Computed values

formula	space group	case	theory	remark	result	experiment
TaNbAl6	C2/m	neutral Nb-on-Al antisite (next to 8 Al, 3 Nb and 1 Ta), 24-atom cell	MS2	-	DOS near EF (about ±0.4 eV) 0.315 states/eV per atom	-
trigonal W₃TaSe₄Te₄	P3m1, No. 156	point defect V_Se× (site 3 of 4), 36-atom cell	rVV10	-	DOS near EF (about ±0.4 eV) 0.381 states/eV per atom	-
hcp Ir	-	point defect Irᵢ×, 36-atom cell	MS2	-	DOS near EF (about ±0.4 eV) 1.088 states/eV per atom	-
monoclinic ordered MoSe₀.₇₅Te₁.₂₅	Pm, No. 6	point defect P_Te (site 2 of 5), 10% P	LDA	-	DOS near EF (about ±0.4 eV) 0.343 states/eV per atom	-
tetragonal IrLaSi₃	I4mm, No. 107	point defect Ir_Si× (5-fold site), 25-atom cell	r2SCAN	-	DOS near EF (about ±0.4 eV) 0.325 states/eV per atom	-
trigonal AlIr₂Si₂	P3̄m1, No. 164	point defect Cu_Ir, 25% Cu	r2SCAN	-	DOS near EF (about ±0.4 eV) 0.261 states/eV per atom	-
L21 AlCo₂V	-	point defect v_Co×, 32-atom cell	PBEsol	-	DOS near EF (about ±0.4 eV) 0.747 states/eV per atom; net spin magnetization integrated over the cell 12.92 μB; maximum spin magnetic moment on a single atom 0.971 μB	-
orthorhombic ordered Mo₀.₅W₀.₅Si₂	Cmmm, No. 65	-	LDA	-	DOS near EF (about ±0.4 eV) 0.136 states/eV per atom	-
monoclinic Ti₂ZrHfSi₈	Cm, No. 8	point defect Ta_Ti, 1 in 4	LDA	-	DOS near EF (about ±0.4 eV) 0.338 states/eV per atom	-
monoclinic TcO₂	-	-	PBEsol	-	DOS near EF (about ±0.4 eV) 0.512 states/eV per atom	-
tetragonal Co₉TaTi₂	P4/mmm, No. 123	point defect Al_Co (site 4 of 4), 11.1% Al	PBEsol	-	DOS near EF (about ±0.4 eV) 0.977 states/eV per atom	-
tetragonal Cu₂As	P4/nmm, No. 129	point defect P_As, 25% P	r2SCAN+rVV10	-	DOS near EF (about ±0.4 eV) 0.314 states/eV per atom	-
monoclinic MoWTi₂Se₄Te₃S	Pm, No. 6	-	PBE+D3(BJ)	-	DOS near EF (about ±0.4 eV) 0.580 states/eV per atom	-
PtPd2NiGe4	Pm	-	WC	-	DOS near EF (about ±0.4 eV) 0.324 states/eV per atom	-
trigonal TaSi₂C₃	P3m1, No. 156	point defect Cr_Ta (site 2 of 2), 1 in 8	PBEsol	-	DOS near EF (about ±0.4 eV) 0.189 states/eV per atom; electron spin polarization in an energy window around EF -6.76 %; net spin magnetization integrated over the cell 2.066 μB	-
cubic Ru	Fm3̄m, No. 225	-	SCAN	-	DOS near EF (about ±0.4 eV) 0.982 states/eV per atom; isotropically averaged Drude plasma energy 11.00 eV; ρ × λ (directional average) 3.494 10⁻¹⁶ Ω m²	Ru (P63/mmc): product of resistivity and mean free path 5.06 10⁻¹⁶ Ω m² (film, by Fuchs' model, Fuchs-Sondheimer fit of resistivity against thickness)
CaMgGe2Si2	R3m	-	r2SCAN	-	DOS near EF (about ±0.4 eV) 0.169 states/eV per atom	-
orthorhombic Hf₄CN	Cmmm, No. 65	substitutional vanadium on the Hf site (next to 1 C and 2 N), 6.25% V	PBE	-	DOS near EF (about ±0.4 eV) 0.495 states/eV per atom	-
In6Al	C2/m	neutral H interstitial, 35-atom cell	LDA	-	DOS near EF (about ±0.4 eV) 0.435 states/eV per atom	-
hexagonal MoTaS₂Se₂	P6̄m2, No. 187	point defect Nb_Ta, 1 in 4	PBE+D3(BJ)	doubtful	DOS near EF (about ±0.4 eV) 0.389 states/eV per atom	-
hexagonal MoNbS₄	P6̄m2, No. 187	-	r2SCAN	-	DOS near EF (about ±0.4 eV) 0.352 states/eV per atom	-
epsilon-Fe₃N	-	-	PBE	-	DOS near EF (about ±0.4 eV) 0.795 states/eV per atom; electron spin polarization in an energy window around EF -42.10 %; maximum spin magnetic moment on a single atom 2.061 μB	ordered moment 2 μB (powder, for Fe, SQUID magnetometry)
trigonal ordered NbSe₁.₇₅Te₀.₂₅	P3m1, No. 156	point defect Sc_Nb (site 4 of 4), 1 in 12	GFN1-xTB (tight binding)	-	DOS near EF (about ±0.4 eV) 1.134 states/eV per atom	-
hexagonal Co₃Ir	P6̄m2, No. 187	point defect V_Co× (next to 9 Co and 3 Ir), 36-atom cell	PBEsol	-	DOS near EF (about ±0.4 eV) 1.192 states/eV per atom; electron spin polarization in an energy window around EF -17.00 %; net spin magnetization integrated over the cell 43.38 μB; maximum spin magnetic moment on a single atom 1.780 μB	-